Simulation summary

Q: What does r²SCAN give for Na on the Sn site in cassiterite (SnO2) (x_Na = 6.25%)?
A: The unit-cell parameter a is 4.797 Å, the lattice parameter c is 3.203 Å, the average nearest-neighbor distance at the 6-coordinate dopant site is 2.213 Å and the relative change in mean atomic volume is 1.650 %.

Task: estimate the r2SCAN+rVV10 result for the (100) surface of BaPd2InAl (P4/nmm) (6.8 Å film).
Answer: surface energy 0.96 J/m2

Q: What does PBEsol give for the (110) surface of Al5Ni3PtRu (#99) (6.3 Å thin film)?
A: The work function Φ is 4.84 eV.

Q: What does r2SCAN+SOC give for InZr2N (#166)?
A: The DOS near EF (about ±0.2 eV) is 0.432 states/eV per atom and the avg. Fermi velocity vF is 3.958 10⁵ m/s.

Q: What does r²SCAN give for Ga on the Pt site in PtCo2Ir (#129) (sublattice concentration 1/8)?
A: The energy of substitution is -0.79 eV.

Q: What does LDA give for cubic spinel V2MgO4 (remark: not the ground state)?
A: The DOS near EF (about ±0.4 eV) is 0.723 states/eV per atom, the spin polarisation near the Fermi level is 60.01 % and the max. atomic spin moment ms is 1.269 μB.
When it is measured, the ordered moment is 0.47 μB (for V, the component along c, at a low temperature, by neutron diffraction, on a single crystal).

Q: What does HSE06 give for Hf6GaBi2 (P-62m)?
A: The C33 is 158.9 GPa, the C44 is 66.46 GPa, the Poisson's ratio from the Hill-averaged bulk and shear moduli is 0.274, the polycrystalline longitudinal elastic wave velocity vl is 3.875 km/s, the speed of sound (shear waves, polycrystal) is 2.161 km/s and the Debye temperature from elastic wave velocities is 255.5 K.

Task: estimate the PBEsol result for the (100) surface of Al2GaMn (#139) (5.6 Å thin film).
Answer: DOS near EF (about ±0.2 eV) 0.586 states/eV per atom and max. atomic spin moment ms 2.583 μB